HfO2 [Pca2_1]
functional: SCAN
remark: doubtful: it includes the strain energy of another functional's geometry
formation energy: -3.90 eV per atom
lab value: HfO2 (P21/c): formation enthalpy -1117 kJ/mol (298 K)